Calculations on orthorhombic silver(I) chromate (geometry: r2SCAN) with PBE0 yield a calculated band gap of 3.22 eV. Experimentally, it has a band gap of 1.75 eV (powder).
With PBE, we obtain for osmium digermanide (space group C2/m) a lattice constant a of 9.092 Å, a lattice constant b of 3.132 Å, a lattice constant c of 7.757 Å and a cell angle β of 119.17 degrees.
Calculations on NiLa3 (space group Pnma) with r2SCAN+D4 yield a lattice constant a of 7.035 Å, a lattice constant b of 10.166 Å and a lattice constant c of 6.672 Å.
With rVV10, we obtain for Heusler GaVMn2 (space group Fm-3m) a formation energy of -0.21 eV/atom.
With revTPSS, we obtain for hcp technetium a volume of 14.1 Å³/atom. Experiment gives it a volume of 14.30 Å³/atom (diffraction).
Calculations on IrSn2 (space group Fm-3m) with HSE06 yield a volume of 21.3 Å³/atom. In experiments on it, the volume is 21.22 Å³/atom (diffraction).
Calculations on mercury(I) fluoride (space group I4/mmm) with BEEF-vdW yield a calculated band gap of 2.21 eV.
With BEEF-vdW, we obtain for 1T-vanadium diselenide a magnetic moment of 0.34 μB/atom.
With SCAN, we obtain for rhombohedral boron carbide an elastic constant C33 of 556 GPa, an elastic constant C44 of 158 GPa and an elastic constant C66 of 209 GPa.
With r2SCAN+rVV10, we obtain for TiBr4 (space group Pa-3) a volume of 34.0 Å³/atom. Experimentally, TiBr4 (Pa-3) has a volume of 35.67 Å³/atom (diffraction).
Calculations on Cd2SrSb2 (space group P-3m1) with revPBE yield a lattice constant a of 4.839 Å and a lattice constant c of 7.993 Å. When it is measured, a = 4.709, c = 7.822 Å (diffraction).
Calculations on karrooite (magnesium dititanate) with revTPSS yield a lattice constant a of 3.754 Å, a lattice constant b of 9.752 Å and a lattice constant c of 10.035 Å. In experiments on MgTi2O5 (Cmcm), a = 3.745, b = 9.728, c = 9.99 Å (diffraction, on the paper's own axes).
With HLE17, we obtain for Ga2Na2GeS6 (space group Fdd2) (geometry: r2SCAN) a calculated least direct gap of 3.27 eV. In experiments on Ga2Na2GeS6 (Fdd2), the band gap is 3.1 eV (orthorhombic).
With r2SCAN, Reuss's bound at 300 K, we obtain for B1 hafnium monocarbide a bulk modulus of 239 GPa. Experimentally, it has a bulk modulus of 242 GPa (room-temperature experiment of Brown et al. 1966).
Calculations on rhombohedral perovskite cesium germanium trichloride (lattice parameters and atomic positions from r2SCAN+rVV10) with DD-r2SCANH with spin-orbit coupling yield a calculated band gap of 3.22 eV.
With vdW-DF3-opt2, we obtain for W10O29 (space group P2/m) a formation energy of -2.31 eV/atom. Experimentally, it has a formation enthalpy of -16200 kJ/mol for W20O58 (monoclinic).
With PBE+D3, we obtain for Cu2Cs3I5 (space group Pnma) a lattice constant a of 10.128 Å, a lattice constant b of 11.601 Å and a lattice constant c of 14.188 Å. In experiments on it, a = 10.174, b = 11.653, c = 14.362 Å (diffraction, on the paper's own axes).
Calculations on Mn4Be3Si3O12S (space group P-43n) with HSEsol yield a formation energy of -2.62 eV/atom.
Calculations on manganese sesquioxide (space group Pbca) with revPBE+D3 (remark: D3 may have made this false) yield a lattice constant a of 9.461 Å, a lattice constant b of 9.420 Å and a lattice constant c of 9.422 Å. In the lab, it shows a = 9.405, b = 9.423, c = 9.416 Å (diffraction, on the paper's own axes).
With r2SCAN, we obtain for aragonite (calcium carbonate) (lattice parameters and atomic positions from r2SCAN+rVV10) (remark: of the electrons alone, at long wavelengths) a refractive index of 1.67 and a birefringence of 0.161. Experiment gives it a refractive index of 1.63 (aragonite, at 589 nm, average over directions) and a size of the birefringence of 0.155 (aragonite, at 589 nm).
With MS2, we obtain for rock-salt lithium chloride (space group Fm-3m) a formation energy of -1.95 eV/atom. As measured, it has a formation enthalpy of -408.6 kJ/mol (298 K).
With revTPSS, we obtain for cubic MnKCs2F6 a magnetic moment of 0.40 μB/atom.
Calculations on beryllonite (sodium beryllium phosphate) with r2SCANh yield an electronic permittivity of 2.39.
Calculations on pyrite-type manganese disulfide with vdW-DF2 yield a lattice constant a of 6.207 Å. When it is measured, a = 6.101 Å (single crystal, single-crystal X-ray diffraction).